Computed values

Task: estimate the LDA result for the (11-20) surface of Li2NbBiO6 (R-3) (7.9 Å film).
Answer: electron affinity (EA) 6.46 eV

Task: estimate the r²SCAN result for La substituting for Y in YBr (P-3m1) (5.56% La) (remark: doubtful: the cells may differ in a second way, such as a distortion that only some of them made, so their differences needn't come from the stated change).
Answer: average DOS within approximately ±0.4 eV of the Fermi level 0.876 states/eV per atom

Task: estimate the GGA-PBE result for FeNi (P-6m2).
Answer: average DOS within approximately ±0.2 eV of the Fermi level 0.931 states/eV per atom, mean Fermi velocity ⟨vF⟩ 3.202 10⁵ m/s, DOS spin polarization near EF -39.21 % and maximum atom-resolved spin moment 2.317 μB
Experiment gives FeNi (alloy, Fm-3m) an ordered moment of 2.6 μB (for Fe, neutron diffuse scattering).

Task: estimate the rSCAN result for CuIrBeLi (F-43m).
Answer: average DOS within approximately ±0.4 eV of the Fermi level 0.241 states/eV per atom

Task: estimate the LDA result for the (001) surface of rock-salt HfN (Fm-3m) (9.1 Å film) (remark: doubtful: it includes the strain energy of another functional's geometry).
Answer: surface formation energy 1.98 J m-2

Q: What does MACE-MPA-0 (machine-learned potential) give for Ge substituting for In (site 1 of 4) in In4Se3S (P3m1) (1 in 16) (remark: doubtful: it includes the strain energy of another functional's geometry)?
A: The substitutional energy is 0.88 eV.

Task: estimate the r²SCAN result for a (11-20)-oriented surface of Si₃C₂Sn (P3m1) (5.3 Å film).
Answer: average DOS within approximately ±0.2 eV of the Fermi level 0.354 states/eV per atom

Task: estimate the revPBE+D3(BJ) result for a Ge_N center (site 2 of 2) in beta-tritin tetranitride (1 in 16) (remark: doubtful).
Answer: net μ_spin per cell 0.333 μB and maximum atom-resolved spin moment 0.053 μB

Q: What does RPBE give for In substituting for Hf in Ba2HfZrO6 (P4/mmm) (1 in 4)?
A: The theoretical widest band gap in the vicinity of the Fermi level is 3.290 eV and the theoretical energy of the lowest unoccupied state relative to the highest occupied state is 0.000 eV.

Q: What does r²SCAN give for a (10-10)-oriented surface of chromium gallium carbide MAX phase (7.4 Å film) (remark: doubtful)?
A: The work function Φ is 4.20 eV.

Task: estimate the GGA-PBEsol result for a (010)-oriented film of TiSi (titanium monosilicide) (about 8 Å thick, with W for the outermost Ti).
Answer: average DOS within approximately ±0.2 eV of the Fermi level 0.688 states/eV per atom

Q: What does GGA-PBEsol give for a V_Si× center (site 2 of 9) in CSi₃ (Pm) (24-atom cell, C-rich)?
A: The formation energy is 0.44 eV.

Task: estimate the r²SCAN result for the (0001) surface of δ-Pd2Al3 (P-3m1) (5.2 Å film).
Answer: work function Φ 4.61 eV

Q: What does GGA-PBE give for a (11-20)-oriented surface of Cu₂TeSe (P-6m2) (10.1 Å film)?
A: The mean nearest-neighbor separation is 2.469 Å, the z_max − z_min of the slab's atomic positions is 9.643 Å and the closest atom–atom distance is 2.331 Å.

Task: estimate the GFN1-xTB (tight binding) result for Si₄SnGe₃ (P-43m).
Answer: volume 24.0 A^3/atom

Q: What does GGA-PBEsol give for a sheet of Sn3Ge3H2 (with Br for the outermost H)?
A: The theoretical bandgap energy is 0.00 eV.